nine-layer rhombohedral barium ruthenate, Lu-on-Ru substitution (site 1 of 2), 1 out of 6 | AM05 | electronic density of states near the Fermi level (within about 0.4 eV) 0.590 states/eV per atom
Y3Pd2Al7 [R-3m], Cd substituting for Pd, 1 in 8 | SG4 | electronic density of states near the Fermi level (within about 0.4 eV) 0.470 states/eV per atom
Ta$_2$FeBa$_3$O$_9$ [P-3m1] | WC | electronic density of states near the Fermi level (within about 0.4 eV) 0.206 states/eV per atom | spin polarization near the Fermi level -99.97 % | maximum atom-resolved spin moment 3.671 μ_B
AgTa$_2$F$_{12}$ [P-1] | rev-vdW-DF2 | electronic density of states near the Fermi level (within about 0.4 eV) 0.221 states/eV per atom
TaZr$_5$Sb$_2$ [C2/c], neutral Ta antisite on the Zr site (6-fold site), simulation box of 32 atoms | PBEsol | electronic density of states near the Fermi level (within about 0.4 eV) 0.820 states/eV per atom
Ga$_2$YLa [P4/mmm], Sn-on-Ga substitution, 1 out of 16 | HSE06 | electronic density of states near the Fermi level (within about 0.4 eV) 0.387 states/eV per atom
MoZr$_3$C$_2$N$_2$ [P1], neutral N vacancy (next to 2 Mo and 4 Zr), simulation box of 32 atoms | PBEsol | electronic density of states near the Fermi level (within about 0.4 eV) 0.356 states/eV per atom
PtCoO$_4$ [I4$_1$md], Fe-on-Co substitution, 1 out of 4 | PBEsol | electronic density of states near the Fermi level (within about 0.4 eV) 0.608 states/eV per atom | spin polarization near the Fermi level -3.88 % | net μ$_{spin}$ per cell 5.444 μ_B | maximum atom-resolved spin moment 1.437 μ_B
Ca6Zn5Sn [Immm], neutral C interstitial, 24-atom cell | HSE06 | electronic density of states near the Fermi level (within about 0.4 eV) 0.393 states/eV per atom
AlGa$_2$Co$_3$ [P4/mmm], neutral N at an interstitial site, simulation box of 24 atoms | r2SCAN | electronic density of states near the Fermi level (within about 0.4 eV) 0.398 states/eV per atom | spin polarization near the Fermi level 25.98 % | net μ$_{spin}$ per cell 6.3 μ_B | maximum atom-resolved spin moment 0.864 μ_B
Nb2Ir2In [P4/mbm], Ge substituting for In, 1 in 6 | HSE06 | electronic density of states near the Fermi level (within about 0.4 eV) 0.403 states/eV per atom
Fe$_8$V$_4$Y [I4/mmm], Ta-on-vanadium substitution, 1 out of 8 | vdW-DF-cx (remark: doubtful) | electronic density of states near the Fermi level (within about 0.4 eV) 1.175 states/eV per atom | spin polarization near the Fermi level -6.28 % | net μ$_{spin}$ per cell 15.07 μ_B | maximum atom-resolved spin moment 1.267 μ_B
Sn$_2$CuNiPd$_4$ [Pmmm] | r2SCAN | electronic density of states near the Fermi level (within about 0.4 eV) 0.389 states/eV per atom
WV$_4$Ti [F-43m], Ta-on-vanadium substitution, 1 out of 16 | r2SCAN | electronic density of states near the Fermi level (within about 0.4 eV) 1.280 states/eV per atom
Pd2SnSe3 [P-3], neutral Pd interstitial, 36-atom cell | HSEsol | electronic density of states near the Fermi level (within about 0.4 eV) 0.418 states/eV per atom
ruthenium monoboride [Immm], Fe-on-Ru substitution, Fe doping level: 6.25% | PBEsol | electronic density of states near the Fermi level (within about 0.4 eV) 0.340 states/eV per atom
Ga$_3$Ru$_2$Ca [Cmcm] | PBEsol | electronic density of states near the Fermi level (within about 0.4 eV) 0.570 states/eV per atom
Mo3Al8 [C2/m], Re substituting for Mo (12-fold site), 1 in 9 | PBEsol | electronic density of states near the Fermi level (within about 0.4 eV) 0.249 states/eV per atom
Nb$_5$TaAs$_2$P$_4$ [Cm], neutral Ta antisite on the Nb site (site 4 of 5), simulation box of 36 atoms | HSE06 | electronic density of states near the Fermi level (within about 0.4 eV) 0.149 states/eV per atom
Au$_2$Nb$_3$ [I4/mmm], Sb-on-Au substitution, 1 out of 10 | HSE06 | electronic density of states near the Fermi level (within about 0.4 eV) 0.445 states/eV per atom
B1 zinc(II) selenide | r2SCAN | electronic density of states near the Fermi level (within about 0.4 eV) 0.316 states/eV per atom | VRH shear modulus G 41.88 GPa | Young's modulus E in the Hill approximation 107.2 GPa | elastic tensor component C$_{11}$ 127.6 GPa | elastic tensor component C$_{12}$ 58.28 GPa | elastic tensor component C$_{44}$ 47.50 GPa; vs observed: ZnSe (F-43m): shear modulus = 29.1 GPa; ZnSe (cubic, F-43m): Young's modulus = 67.2 GPa
AuYLaSi$_3$ [Fmmm], neutral Si antisite on the Au site, simulation box of 24 atoms | PBEsol | electronic density of states near the Fermi level (within about 0.4 eV) 0.353 states/eV per atom
MoV$_3$B$_4$ [Pm] | r2SCAN | electronic density of states near the Fermi level (within about 0.4 eV) 0.357 states/eV per atom | VRH shear modulus G 236.0 GPa | Young's modulus E in the Hill approximation 559.6 GPa | E$_{mix}$ (ref. VB and MoB, both Pnma) -17.05 meV/atom | isotropic Poisson ratio (VRH) 0.186 | longitudinal wave velocity of the polycrystalline aggregate 9.706 km/s
Mo$_5$V$_3$N$_8$ [P-3m1] | OFR2 | electronic density of states near the Fermi level (within about 0.4 eV) 0.490 states/eV per atom